First-principles data

Q: What does Stillinger-Weber (force field) give for Cd3HgSeTe3 [R3m]?
A: The VRH shear modulus G is 20.20 GPa, the E_Hill is 52.72 GPa, the elastic stiffness coefficient c11 is 74.24 GPa, the elastic stiffness coefficient c12 is 31.51 GPa, the elastic stiffness coefficient c13 is 29.10 GPa and the elastic stiffness coefficient c33 is 77.12 GPa.

Task: estimate the WC result for the (111) surface plane of fluorite-type CuAl₂ [#225] (9.9 Å thin film) (remark: doubtful: it includes the strain energy of another functional's geometry).
Answer: specific surface energy 1.41 J/m²

Q: What does HSEsol give for the (010) surface of In2GaSb2As [Imm2] (13.3 Å film)?
A: The ionisation energy is 4.80 eV.

Q: What does WC give for the (001) surface plane of chromium monosilicide (CrSi) [#198] (4.5 Å thin film) (remark: doubtful)?
A: The calculated VBM–CBM gap is 0.00 eV.
Measurements on bulk CrSi (P213) find a band gap of 0 eV (metallic, no gap).

Task: estimate the PBE result for the (11-20) surface of K4ZnP2 [R-3m] (11.3 Å film).
Answer: calculated minimum direct band gap 0.568 eV

Task: estimate the LDA result for Al₃Ag₂Ni [#123].
Answer: electronic DOS in a window of about ±0.2 eV centered on the Fermi energy 0.303 states/eV per atom

Q: What does PBEsol give for the (101̄0) surface plane of Si₂CGe [#186] (8.8 Å thin film)?
A: The electron work function is 5.05 eV.

Q: What does AM05 give for the (100) surface plane of In₃PAsSb [#44] (8.6 Å thin film)?
A: The calculated VBM–CBM gap is 0.72 eV.

Q: What does HSE06@PBE give for the (100) surface of GaAlS3 [C2/m] (15.1 Å film)?
A: The ionisation energy is 6.99 eV.

Q: What does PBE give for a neutral O interstitial in MoN [P63/mmc] (32-atom cell)?
A: The largest host-atom relaxation distance is 0.515 Å.

Q: What does PBEsol give for neutral antisite As on the Al sublattice (AsAl) in AlIn₃AsSb₃ [#160] (calculated in a cell of 32 atoms)?
A: The mean radial displacement of the defect's first coordination shell (positive outward) is 0.053 Å and the largest host-atom relaxation distance is 0.394 Å.

Q: What does PET-OMat-S (machine-learned potential) give for elemental silver (Ag) [#166]?
A: The V/N is 17.8 A^3/atom.
Experimentally, Ag (Fm-3m) has a volume of 17.06 Å³/atom (diffraction).

Q: What does r²SCAN+rVV10 give for the (100) surface of TaSiAs [P4/nmm] (8.7 Å film)?
A: The electronic DOS in a window of about ±0.2 eV centered on the Fermi energy is 0.439 states/eV per atom.

Task: estimate the PBEsol result for B substituting for C (site 2 of 3) in Ta4NbC5 [R-3m] (6.67% B).
Answer: electronic DOS in a window of about ±0.4 eV centered on the Fermi energy 0.321 states/eV per atom

Task: estimate the r²SCAN0 result for a two-dimensional crystal of antimony triselenide (Sb₂Se₃) [#62] (thickness of 2 layers).
Answer: calculated minimum direct band gap 2.078 eV
Experimentally, bulk Sb2Se3 (orthorhombic, Pnma) has a smallest direct gap of 1.17 eV (298 K).

Q: What does WC give for the (010) surface plane of zirconium titanate (ZrTiO₄) [#7] (5.0 Å thin film)?
A: The ionisation energy is 7.60 eV.

Q: What does PBE give for the (100) surface plane of Cu2Sb-type manganese aluminum germanide [#129] (5.8 Å thin film)?
A: The specific surface energy is 1.42 J/m².

Q: What does rev-vdW-DF2 give for a (001) surface slab of W₂Ta (film thickness ~14 Å, {110}-oriented with respect to the parent cubic axes, Mo in place of the outermost W)?
A: The electron work function is 4.70 eV.

Task: estimate the PBE result for the (11-20) surface of CuCrS2 [R3m] (6.9 Å film).
Answer: largest local magnetic moment (spin contribution) 3.084 Bohr magnetons

Task: estimate the optB88-vdW result for GaInPSb [#8].
Answer: calculated VBM–CBM gap 0.00 eV

Task: estimate the PBE+D3(BJ) result for Ga₂In₂Se₃Te [#6].
Answer: VRH shear modulus G 16.50 GPa, E_Hill 41.06 GPa and νH 0.244

Task: estimate the PBEsol result for HfTi2VO8 [P2/m].
Answer: formation energy per atom -3.04 eV/atom

Q: What does PBE give for the (010) surface plane of W₆C₅ [#12] (13.7 Å thin film) (remark: doubtful: it includes the strain energy of another functional's geometry)?
A: The specific surface energy is 2.79 J/m².

Task: estimate the LDA result for a two-dimensional crystal of MoSnPtSe₆ [#146] (1 monolayer) (remark: doubtful).
Answer: electron band mass 1.04 mₑ